{"compound": "Cu-Sn compound Cu₅Sn", "space_group": "No. 65", "method": "MACE-MPA-0 (machine-learned potential)", "mean atomic volume [Å³ per atom]": 13.6}
{"compound": "Ir-Co compound IrCo₃", "space_group": "No. 44", "system": "+0.8% biaxial strain in the (001) plane", "method": "PBEsol", "mean atomic volume [Å³ per atom]": 11.6}
{"compound": "SrB₂S₄", "space_group": "No. 148", "system": "+1% biaxial strain in the (0001) plane", "method": "HSE06", "mean atomic volume [Å³ per atom]": 23.2, "experiment": "unstrained SrB2S4 (R-3): volume 21.93 Å³/atom (diffraction)"}
{"compound": "silver aluminum sulfide (AgAl₂S₄)", "space_group": "No. 111", "method": "LDA", "mean atomic volume [Å³ per atom]": 20.5}